{"formula": "2H-WS2", "sg": "P63/mmc", "experiment": "WS2 (single layer, P63/mmc): hole mass 0.4 m_e (monolayer, film, 110 K, ARPES)", "xc": "rev-vdW-DF2", "hole effective mass mh* harmonically averaged over directions [m_0]": 0.711}
{"formula": "Mg₄PdCu₃", "sg": "P4/mmm, no. 123", "xc": "HSE", "ΔHf [eV/atom]": -0.30}
{"formula": "KAlSe₂", "sg": "I4/mcm, no. 140", "case": "-2.4% equibiaxial strain in (001)", "xc": "GGA-PBEsol", "threshold energy for strong absorption (10 per micrometer) [eV]": 3.603, "589 nm reflectivity [%]": 20.07, "index of refraction n for 589 nm light": 2.623, "k at 589 nm": 0.000, "index of refraction n for 193 nm light": 1.969, "k at 193 nm": 2.146}
{"formula": "Ge₄SnSTe₂Se₂", "sg": "C2/m, no. 12", "xc": "N12", "remark": "doubtful: it includes the strain energy of another functional's geometry", "ΔHf [eV/atom]": -0.12}
{"formula": "In2Ga3P4As", "sg": "Cm", "case": "at 6 GPa", "xc": "GGA-PBEsol", "remark": "doubtful", "average electron effective mass [m_0]": 0.32}
{"formula": "PuSi", "sg": "Pm3̄m, no. 221", "experiment": "PuSi (Pnma): volume 21.85 Å³/atom (diffraction)", "xc": "LDA", "mean atomic volume [Å³/atom]": 18.9}
{"formula": "Ba₃La₃InO₉", "sg": "R3, no. 146", "xc": "SevenNet-l3i5 (machine-learned potential)", "bulk modulus B [GPa]": 89}
{"formula": "ZnZrO₃", "sg": "I4/mcm, no. 140", "xc": "MACE-MPA-0 (machine-learned potential)", "ΔHf [eV/atom]": -2.31}